Computed values

Formula	Space group	Case	Method	Remark	Result	observed
orthorhombic CoNi$_3$Si$_8$	Pmmm, no. 47	(001) in-plane biaxial strain of -1%	DFT (PBE)	-	lattice constant a 3.791 Å; lattice constant b 5.346 Å; lattice constant c 7.719 Å; density 4.879 g/cm³; mean distance to the nearest neighbour 2.320 Å; shortest distance from Co to its first shell of neighbours 2.314 Å	-
baddeleyite-type TiO2	P21/c	-1.5% biaxial strain in the (010) plane	DFT (PBEsol)	-	longest distance from Ti to its first shell of neighbours 2.143 Å; strain normal to the (010) plane 1.110 %	-
L12 Ni3Mn	Pm-3m	-	DFT (PBEsol)	-	density of states within about 0.2 eV of the Fermi level 1.140 states/eV per atom; mean Fermi velocity 2.382 10⁵ m/s; spin polarisation near the Fermi level 11.64 %; largest spin moment on one atom 3.063 μB	ordered moment = 3.18 μB (Cu3Au type, ordered, for Mn, 298 K, neutron diffraction)
rhombohedral CaHgMg$_2$S$_4$	R3m, no. 160	-	DFT (PBE)	-	hole mass (harmonic mean over directions) 0.635 m_e	-
trigonal Mg$_8$S$_4$Se$_3$Te	P3m1, no. 156	-	DFT (PBE)	-	mean electron effective mass 0.23 electron masses	-
trigonal GaN$_3$Sc$_2$	P-3m1, no. 164	+1% biaxial strain parallel to (0001), zero out-of-plane strain	HSE06 hybrid DFT	-	calculated band gap 1.89 eV	-
paraelectric hexagonal MnO$_3$Y	P6$_3$/mmc, no. 194	(0001)-layered antiferromagnetic order	DFT (PBEsol)	-	density 5.184 g/cm³; mean distance to the nearest neighbour 1.976 Å	MnO3Y (hexagonal, P63cm): density = 5.14 g/cm³ (single crystal)
rhombohedral Co$_7$Mo$_3$W$_3$	R3m, no. 160	-	DFT (PBE)	-	net magnetic moment 0.13 μB per atom	-
zinc-blende BeO	-	-	MACE-MPA-0 (machine-learned potential)	-	energy relative to the P42/mnm structure -6.81 meV/atom	-
orthorhombic CuNiRu$_2$	Pmmm, no. 47	-	WC	-	volume 12.3 Å³ per atom	-
rhombohedral GeSi$_4$	R3m, no. 160	+1.5% biaxial strain parallel to (0001), zero out-of-plane strain	GFN1-xTB (tight binding)	-	calculated band gap 0.44 eV	Si0.8Ge0.2 (alloy, amorphous): optical gap = 1.62 eV (film, hydrogenated (a-Si1-xGex:H), glow discharge)
orthorhombic O$_9$Pb$_3$Ti$_2$Zr	Pmm2, no. 25	-	r2SCAN meta-GGA	-	formation energy -2.59 eV per atom	-
tetragonal Li$_3$S$_2$Se	P4/mmm, no. 123	pressurized to 5 GPa	revPBE+D3(BJ)	-	calculated band gap 0.00 eV	-
orthorhombic FeMn$_3$NiPd$_3$	Imm2, no. 44	uniaxial strain ∥ [100]: -1.5%	AM05	not the ground state	net magnetic moment 1.99 μB per atom	-
rhombohedral HfO$_6$SnZn$_2$	R3, no. 146	(11-20) in-plane biaxial strain of -1.2%	SevenNet-0 (machine-learned potential)	-	energy relative to the unstrained cell 2.775 meV/atom; mean in-plane stress, positive in tension -3.172 GPa	-
tetragonal Bi$_2$CsMn$_2$	I4/mmm, no. 139	-	BLYP	not the ground state	net magnetic moment 1.61 μB per atom	-
orthorhombic O$_4$SiSn	Cmmm, no. 65	(001) in-plane biaxial strain of -3%	r2SCAN meta-GGA	-	lowest optical phonon at the zone centre (negative if imaginary) 127.3 cm⁻¹; mean electronic relative permittivity 3.684	-
MoP	P-6m2	-0.8% biaxial strain in the (0001) plane	DFT (PBE)	-	density of states within about 0.2 eV of the Fermi level 0.385 states/eV per atom; mean Fermi velocity 6.267 10⁵ m/s; energy relative to the unstrained cell 2.283 meV/atom; mean in-plane stress, positive in tension -3.056 GPa	-
monoclinic Na$_3$PS$_2$Se$_2$	Cc, no. 9	Cc configuration	DFT (PBEsol)	doubtful: the cells may differ in a second way, such as a distortion that only some of them made, so their differences needn't come from the stated change	lattice constant a 10.19 Å; lattice constant b 9.938 Å; lattice constant c 7.069 Å; β of the conventional cell 92.06 °	-
cubic KO$_3$Ta	-	-	GW (G0W0@LDA)	-	calculated band gap 3.58 eV	band gap = 3.5 eV (n-type)
cubic O$_7$Sc$_2$Sn$_2$	Fd-3m, no. 227	-	HSEsol	-	calculated band gap 4.43 eV	-
low quartz (O$_2$Si)	-	(0001) in-plane biaxial strain of -2%	revPBE	-	lowest optical phonon at the zone centre (negative if imaginary) 120.8 cm⁻¹	-
tetragonal Co$_4$Fe$_5$Pt	P4/mmm, no. 123	-	r2SCAN meta-GGA	-	net magnetic moment 2.30 μB per atom	-
In2CO	P3m1	-	DFT (PBE)	-	volume 17.3 Å³ per atom	-
orthorhombic O$_6$Si$_2$Ti	C222, no. 21	+2% biaxial strain parallel to (001), zero out-of-plane strain	PBE0	-	calculated smallest direct gap 6.417 eV	-
Se$_2$Sn	-	two-dimensional crystal	rev-vdW-DF2	-	electron affinity 5.47 eV	-
AgInW2O8	P2	-	WC	doubtful: it includes the strain energy of another functional's geometry	formation energy -1.80 eV per atom	-
hexagonal AsAuCa	P6$_3$/mmc, no. 194	-	SevenNet-0 (machine-learned potential)	-	formation energy -0.88 eV per atom	-
tetragonal Ga$_2$GeMgN$_4$	I-4, no. 82	(001) in-plane biaxial strain of -0.75%	DFT (PBEsol)	-	calculated band gap 1.97 eV	-
tetragonal Ca$_2$Cl$_2$CuO$_2$	I4/mmm, no. 139	(001) in-plane biaxial strain of +2%	PET-OMAD-S (machine-learned potential)	-	volume 15.9 Å³ per atom	unstrained Ca2Cl2CuO2 (I4/mmm): volume = 15.99 Å³/atom (diffraction)
orthorhombic F$_4$Se	P2$_1$2$_1$2$_1$, no. 19	-	PBE+D3(BJ)	-	volume 16.0 Å³ per atom	-
orthorhombic Cu$_3$Ni	Cmmm, no. 65	pressurized to 4.5 GPa	DFT (PBEsol)	-	volume 10.9 Å³ per atom	-